compound; space group; case; observed; functional; remark; result
C2 Co1 N2 S2; C2/m; pressurized to 0.5 GPa; C2 Co1 N2 S2 (C2/m): ordered moment = 3.02 μB (for Co, at 1.5 K, by neutron diffraction, on a powder); DFT-LDA; -; maximum site-projected spin moment 0.648 Bohr magnetons
Ba2 O6 Ru1 Zn1; Fm-3m; -1% [111] uniaxial strain; -; HSE06 hybrid DFT; "not the ground state; doubtful: the cells may be in different spin or electronic states, so their differences needn't come from the stated change"; "maximum site-projected spin moment 1.168 Bohr magnetons; strain energy -26.83 meV atom⁻¹; uniaxial stress (tension positive) -2.115 GPa"
Cd1 Mn2 O6 Sn1; R3; fixed ZnMn2SnO6 cell; -; DFT-LDA; -; maximum site-projected spin moment 3.985 Bohr magnetons
Cr1 Cu2 O4 Sc1; P2/m; fixed Cu2CrGaO4 cell; -; mBEEF; -; maximum site-projected spin moment 2.882 Bohr magnetons
Eu3 Se2 Sn2 Te3; R3m; -; -; HISS; -; maximum site-projected spin moment 6.952 Bohr magnetons
Mo2 O6 Ti1 V1; R3; under biaxial strain of +1.2% in the (0001) plane; -; HSE06 hybrid DFT; doubtful; maximum site-projected spin moment 2.278 Bohr magnetons
Cu2 Mn1 Se4 Si1; I-42m; under biaxial strain of -0.8% in the (001) plane; -; DFT-LDA; -; maximum site-projected spin moment 4.066 Bohr magnetons
Cs2 F5 Ni1; P4/mmm; -3.6% [001] uniaxial strain; -; sX-LDA; -; maximum site-projected spin moment 1.224 Bohr magnetons